At the r²SCAN+rVV10 level, a neutral missing Ni atom in Rb2Co2NiS4 (Fmmm, #69) (36-atom cell) shows a total spin moment ms of the cell of 10 Bohr magnetons and a largest atomic spin magnetic moment of 1.212 Bohr magnetons.
According to PET-OMat-S (machine-learned potential), Sc2CuGa2 (C2/m, #12) has a softest optical mode frequency at q = 0 (negative if unstable) of 82.05 cm-1.
When SrCuSeF (P4/nmm) is measured, the band gap is 2.8 eV (film, UV-vis-NIR optical transmission). At the N12-SX level, SrCuSeF (P4/nmm, #129) shows a computed band gap Eg of 2.3 eV.
According to r²SCAN+D3(BJ), Hf2ZrS3Se3 (R3, #146) has a ΔEf of -1.7 eV/atom.
At the vdW-DF-cx level, HfCrP(001) surface (Pnma, #62) (11.2 Å film) shows a magnetic moment per atom of 0.1 μB/atom.
At the r²SCAN+rVV10 level, Pd2NiAu(110) surface (P4/mmm, #123) (5.9 Å film) (remark: doubtful: it includes the strain energy of another functional's geometry) shows a surface energy σ of 1.9 J/m2.
According to DFT-LDA, the (110) surface of MgRh2Si (Fm-3m) (6.3 Å film) (remark: doubtful: it includes the strain energy of another functional's geometry) has a surface energy σ of 1.7 J/m2.
According to r²SCAN+D3(BJ), a two-dimensional structure of Ni2AsSe2 (P6_3/mmc, #194) (2 layers) has a nearest-neighbor distance averaged over all atoms of 2.372 Å, a thickness excluding van der Waals radii of 12.37 Å and an average layer-to-layer distance of 7.547 Å.